| crystal | symmetry | theory | result | experiment |
|---|---|---|---|---|
| Zr2NbGe2 | P4/mbm | DFT-r2SCAN | net magnetic moment μ 0.0 μB per atom | - |
| PdSc2O4 | P21/c | DFT-r2SCAN | crystallographic density D_x 5.26 g/cc; signed distance to the hull of all other phases (positive above) 60 meV per atom; cohesive energy per atom 6.22 eV atom⁻¹ | - |
| Ba8Mn3Ta4O24 | P-3m1 | r²SCAN+U | V/N 13 Å³/atom | - |
| Ba2WPN5 | Pnma | DFT-r2SCAN | E_form -1.0 eV atom⁻¹ | - |
| LaMnF6 | C2/c | r²SCAN+U | calculated electronic band gap 1.9 eV | - |
| Nb3Ag5 | P-1 | DFT-r2SCAN | V/N 18 Å³/atom | - |
| V4Fe8Ga3Si | Pm-3m | DFT-r2SCAN | V/N 12 Å³/atom | - |
| FeVO3 | Pna21 | DFT-r2SCAN | E_form -2.2 eV atom⁻¹ | - |
| TiSnWO7 | P21/c | r²SCAN+rVV10 | crystallographic density D_x 6.73 g/cc; signed distance to the hull of all other phases (positive above) 15 meV per atom; cohesive energy per atom 6.19 eV atom⁻¹ | - |
| NiFeAl2S5 | P63mc | r²SCAN+rVV10 | calculated electronic band gap 0.0 eV | - |
| SnMoO4 | P213 | r²SCAN+rVV10 | E_form -1.9 eV atom⁻¹ | - |
| RbAgF3 | Pm-3m | DFT-r2SCAN | V/N 16 Å³/atom | RbAgF3 (I4/mcm): volume = 16.94 Å³/atom (diffraction) |